{"formula": "ordered ZnS0.5Se0.5", "sg": "Cm", "case": "neutral vacancy on the selenium sublattice (V_Se) (site 1 of 4), 32-atom simulation cell", "xc": "HSE06", "calculated largest gap near E_F [eV]": 2.312, "calculated energy separation between the highest filled and lowest empty states [eV]": 2.312}
{"formula": "K2Pd3Te4", "sg": "Fmmm", "xc": "r2SCAN+D3(BJ)", "calculated largest gap near E_F [eV]": 0.249, "calculated energy separation between the highest filled and lowest empty states [eV]": 0.249}
{"formula": "Cs2NaCrF6", "sg": "Fm-3m", "xc": "r²SCAN", "calculated largest gap near E_F [eV]": 3.499, "calculated energy separation between the highest filled and lowest empty states [eV]": 3.499}
{"formula": "MgCrGaS4", "sg": "Imma", "case": "neutral Cr vacancy, 28-atom cell", "xc": "r²SCAN", "calculated largest gap near E_F [eV]": 0.501, "calculated energy separation between the highest filled and lowest empty states [eV]": 0.000}
{"formula": "W3MoSe8", "sg": "P-6m2", "case": "Sb substituting for Se (site 4 of 4), 1 in 24", "xc": "rev-vdW-DF2", "calculated largest gap near E_F [eV]": 0.728, "calculated energy separation between the highest filled and lowest empty states [eV]": 0.000}
{"formula": "scheelite-type LuVO4", "sg": "I41/a", "xc": "WC", "calculated largest gap near E_F [eV]": 2.552, "calculated energy separation between the highest filled and lowest empty states [eV]": 2.552, "expt.": "LuVO4 (I41/amd): optical gap 3.76 eV (at an unstated temperature, by optical absorption, on a single crystal)"}
{"formula": "LiSc2TaO6", "sg": "R3", "case": "neutral vacancy on the oxygen sublattice (V_O) (4-fold site), 70-atom simulation cell", "xc": "HISS", "calculated largest gap near E_F [eV]": 4.301, "calculated energy separation between the highest filled and lowest empty states [eV]": 2.506}
{"formula": "yttrium indium oxide", "sg": "Pnma", "case": "indium-site gallium (Ga_In), 1/8 substitution", "xc": "HSE03", "calculated largest gap near E_F [eV]": 4.135, "calculated energy separation between the highest filled and lowest empty states [eV]": 4.135, "expt.": "undoped YInO3 (P63cm): band gap 3.8 eV (powder, diffuse reflectance edge)"}